Simulation summary

With PBE, we obtain for La₂NiTiO₆ (No. 123) a calculated electronic band gap of 0.0 eV. With PBE, we obtain for Hf₃SiO₈ (No. 71) (Imm2 atomic arrangement) a calculated electronic band gap of 2.8 eV. Calculations on In₃GaAl₂P₆ (No. 156) (sheared by +3.38% between the [112̄0] and [0001] axes) with HSE06@PBE yield a calculated electronic band gap of 1.6 eV. With PBE, we obtain for GeSi₂N₄ (No. 6) (uniaxial strain ∥ [010]: +1.5%) a calculated electronic band gap of 3.3 eV. Calculations on Cs5RbI6 (P2/m) with HSE06 yield a calculated electronic band gap of 4.6 eV. With PBEsol, we obtain for ScLuAl2O6 (P21/c) (at 3 GPa) a calculated electronic band gap of 3.1 eV. With HSE06@PBE, we obtain for Mg₃CdZn₄Se₈ (No. 6) a calculated electronic band gap of 2.3 eV. Calculations on ZnSnF₆ (No. 6) with HSE06@PBE yield a calculated electronic band gap of 4.0 eV. Calculations on TiTaRu2 (P4/mmm) (+1% biaxial strain in the (110) plane) with optB88-vdW yield a calculated electronic band gap of 0.0 eV. Calculations on Fe₂Pt₃Ni₃ (No. 65) (external pressure of 20 GPa) with PW91 yield a calculated electronic band gap of 0.0 eV. With rVV10, we obtain for a 2D slab of MnCl₂ (lattice parameters set to CoCl₂ values) a calculated electronic band gap of 1.4 eV. Calculations on NaAgIn2S4 (C2/m) (at 1 GPa) with HSE06@PBE yield a calculated electronic band gap of 2.0 eV. With GW (G0W0@PBE), we obtain for MgHfO₃ (No. 99) a calculated electronic band gap of 3.5 eV. With HSE06@PBE, we obtain for AlTaO₄ (No. 12) (ε_biax = -1% in the (001) plane) a calculated electronic band gap of 6.0 eV. Calculations on WMoO4 (P-6m2) with PBE yield a calculated electronic band gap of 0.5 eV. In experiments on GaP (P63mc), the band gap is 2.19 eV (nanostructure, film, 10 K, photoluminescence excitation). Calculations on 2H-GaP (ε_biax = +4.5% in the (112̄0) plane) with GW (G0W0@PBE) yield a calculated electronic band gap of 1.6 eV. Calculations on Nb₇Co₆ (No. 166) (ε_biax = -0.75% in the (0001) plane) with PBE yield a calculated electronic band gap of 0.0 eV. As measured, SiO2 (P3221) has a band gap of 8.9 eV (hexagonal, direct). With GW (G0W0@PBE), we obtain for low quartz (SiO₂) a calculated electronic band gap of 8.7 eV. With revPBE, we obtain for ScGa₂AlN₄ (No. 6) (uniaxial strain ∥ [010]: +2%) a calculated electronic band gap of 2.7 eV. With HSE06, we obtain for tetragonal perovskite PbVO₃ (alternating spin-up and spin-down (001) planes) a calculated electronic band gap of 2.6 eV. Calculations on Ga₃AsSb₂ (No. 44) (sheared by +1.8% between the [010] and [001] axes) with r²SCAN yield a calculated electronic band gap of 0.3 eV. With RPBE, we obtain for AuCuIn (F-43m) (on the lattice of AuAgIn) a calculated electronic band gap of 0.0 eV. With HSE06, we obtain for a sheet of SnSe a calculated electronic band gap of 1.2 eV. With PBEsol, we obtain for HfSi₃C₂Ge₂ (No. 156) (external pressure of 6 GPa) a calculated electronic band gap of 0.0 eV.